rhombohedral CoTeS2 in R-3m, rhombohedral was studied in MS-PBEl, where its N(E) within ~0.4 eV of E_F equals 0.385 states/eV per atom.
Within HSE06, the (110) surface of VW2Cr3 in P4/mmm (8.4 Å film) is found to have a computed E_g of 0.00 eV.
Within HSEsol, the (11-20) surface of Zr2AlC in R-3m (6.6 Å film) (remark: doubtful: it includes the strain energy of another functional's geometry) is found to have an E_surf of 2.42 J m-2.
Within HSE06, Tl substituting for Sn (site 3 of 3) in Sn3Ge4 in P-1 (1 in 12) (remark: doubtful: it includes the strain energy of another functional's geometry) is found to have a substitution energy E_sub of 0.89 eV.
Within vdW-DF3-opt1, orthorhombic AgCuCs2O2 in Fmmm, orthorhombic is found to have a computed E_g of 1.18 eV.
Within r2SCAN, orthorhombic Cu2Y3 in Cmmm, orthorhombic is found to have an a of 4.481 Å, a lattice constant b of 14.10 Å, a c lattice constant of 3.830 Å, a volumetric mass density of 5.405 g cm⁻³, a mean NN distance of 2.748 Å and a shortest nearest-neighbor distance of 2.594 Å.
Within PET-OMat-S (machine-learned potential), rhombohedral NbZrHf2N4 in R-3m, rhombohedral is found to have a lowest zone-center optical phonon frequency (negative if imaginary) of 84.57 cm-1.
When ZrNCl (R-3m) is measured, the smallest direct gap is 3.4 eV (at an unstated temperature, by optical absorption). Within GW (G₀W₀@r2SCAN), FeOCl-type ZrNCl is found to have a computed min. direct gap of 2.942 eV.